First-principles data

formula; space group; case; experiment; method; result
thallium(I) orthovanadate; No. 217; -; -; DFT-HSE06; "theoretical min. direct gap 3.58 eV; theoretical band-gap energy (incl. SOC) 2.76 eV"
CuZrNS; No. 166; -; -; DFT-r2SCAN; incompressibility 145 GPa
Li6Be2O5; No. 2; -; -; DFT-r2SCAN; E_form -2.3 eV/atom
LiSn2O3(OH)3; No. 8; -; -; DFT-HSE06; theoretical min. direct gap 4.95 eV
PtCd; P213; (210) surface; -; DFT-r2SCAN; surface energy per unit area 1.0 J m-2
LaCo2Al9; P6/mmm; (10-10) surface, no spin; -; DFT-r2SCAN; surface energy per unit area 1.4 J m-2
Zn3Se2S; Imm2; -; -; r²SCAN+rVV10; E_form -0.9 eV/atom
germanium monosulfide; No. 40; -; GeS (orthorhombic layered alpha-GeS, Pnma): band gap = 1.69 eV (0 K, optical absorption); DD-r²SCANH with spin-orbit coupling; theoretical E_gap 0.9 eV
orthorhombic BaF2; Pnma; -; -; DFT-r2SCAN; "stabilisation energy of the self-trapped hole relative to the delocalised hole 1.56 eV; self-trapped hole level depth 4.35 eV"
LiCoV4O8; No. 160; -; -; DFT-r2SCAN; "density 4.64 g/cm^3; energy relative to the most stable decomposition products 49 meV per atom; cohesion energy 5.81 eV/atom; N(E_F) 0.09 per eV per atom"
Sc4AlN3; No. 63; neutral vacant Al site; -; DFT-r2SCAN; net magnetic moment of the vacancy supercell relative to the pristine supercell 0.20 μ_B
TlSbO2; No. 15; -; -; DFT-r2SCAN; volume 21 Å3/atom
lithium arsenide; No. 194; -; formation enthalpy = -340 kJ/mol; DFT-r2SCAN; E_form -0.8 eV/atom
Y2Rh2Si(021) surface; No. 15; -; -; DFT-r2SCAN; surface energy per unit area 1.4 J m-2
RaZrO3; No. 221; -; -; DFT-HSE06; theoretical E_gap 4.7 eV
Sc6Hf4C8Sb; No. 10; -; -; DFT-r2SCAN; theoretical E_gap 0.0 eV